According to PBEsol, rhombohedral CuSiPS (R3m, #160) has a median optical transition energy of 4.168 eV. According to optB88-vdW, Sr3Li4Si2 (C2/m) (remark: doubtful: it includes the strain energy of another functional's geometry) has an enthalpy of formation of -0.28 eV/atom. At the r2SCAN level, Ba2CoB2O6 (R-3m) (+1.2% biaxial strain in the (0001) plane) (remark: doubtful: the average over energy may be far from the value at the Fermi level itself, and can even change the other way) shows a D(E) averaged from about 0.4 eV below to about 0.4 eV above EF of 0.251 states/eV per atom. According to PET-OMat-S (machine-learned potential), monoclinic In2Ga4PSb5 (Cm, #8) has an enthalpy of formation of -0.14 eV/atom. At the SevenNet-l3i5+D3(BJ) (machine-learned potential) level, triclinic BaNa2GeSSe3 (P1, #1) shows a wavenumber of the lowest-lying optical phonon at the Brillouin zone centre (negative if imaginary) of 51.03 cm-1. According to PET-OMat-S (machine-learned potential), rhombohedral Pb5STe4 (R-3m, #166) (+2.25% biaxial strain in the (11-20) plane) has a ΔE vs. the undeformed cell of 6.609 meV/atom and an average in-plane stress (tensile positive) of 1.321 GPa. At the PBEsol level, cubic intermetallic LiLuNiPb (F-43m, #216) (+1.5% biaxial strain in the (001) plane) (remark: doubtful: the gap is so narrow that the bands may be inverted) shows an electron effective mass m* of 0.67 m_0. According to HSEsol, URuSn5 (P4/mmm) has a net spin moment of 0.34 Bohr magnetons per atom. At the rev-vdW-DF2 level, C2H4O2SSe (Pc) (at 1.5 GPa) shows a calculated minimum direct energy gap of 3.061 eV. At the rVV10 level, triclinic C24H10F24N10Ir2 (P-1, #2) shows an enthalpy of formation of -0.74 eV/atom. According to r2SCAN, monoclinic Fe2TeSeS2 (Pm, #6) has a distance from selenium to the closest atom in its first coordination shell of 2.355 Å and a distance from Se to its farthest first-shell neighbor of 2.576 Å. At the HSE06@PBE level, thiogallate-type cadmium aluminum selenide shows a calculated VBM–CBM gap of 2.96 eV. As measured, CdAl2Se4 (I-4) has a band gap of 3.08 eV (13 K, optical energy gap). According to PBEsol, hexagonal AgCdCO3H (P-6m2, #187) has a wavenumber of the lowest-lying optical phonon at the Brillouin zone centre (negative if imaginary) of -172.5 cm-1. At the PBEsol level, monoclinic lithium silver iodide (Li3AgI4) (Pc, #7) shows a V/N of 32.1 Å3/atom. According to PBEsol+D3(BJ), AgGa2PSe2 (I-4m2) has a calculated VBM–CBM gap of 0.24 eV. According to rSCAN, YbNi2As2 (I4/mmm) has a D(E) averaged from about 0.2 eV below to about 0.2 eV above EF of 0.472 states/eV per atom. At the r2SCAN+D3(BJ) level, SnW3Se8 (Imm2) shows a V/N of 22.1 Å3/atom. At the PBEsol level, hexagonal Hf4AuAsO2 (P-6m2, #187) shows a V/N of 15.4 Å3/atom. According to HSE06, cubic intermetallic Ir7Zn (Fm-3m, #225) (remark: doubtful) has a D(E) averaged from about 0.2 eV below to about 0.2 eV above EF of 0.701 states/eV per atom. According to rev-vdW-DF2, trigonal Ta2SnS4Te2 (P3m1, #156) has an enthalpy of formation of -0.75 eV/atom. According to HSE06, Ge2TeS3 (C2) (+1% uniaxial strain along [010]) has a V/N of 27.9 Å3/atom. At the HSE06 level, tetragonal intermetallic HfNbAg (I4mm, #107) (on the lattice of HfZrAg) shows a D(E) averaged from about 0.2 eV below to about 0.2 eV above EF of 1.054 states/eV per atom and an average vF of 3.913 10⁵ m/s. At the HSE06 level, hexagonal YGaCO (P63mc, #186) shows a calculated minimum direct energy gap of 3.506 eV and a median optical transition energy of 6.608 eV. According to PET-OMat-S+D3(BJ) (machine-learned potential), Hf2SnS2Se4 (P3m1) (at 3 GPa) has a V/N of 22.2 Å3/atom.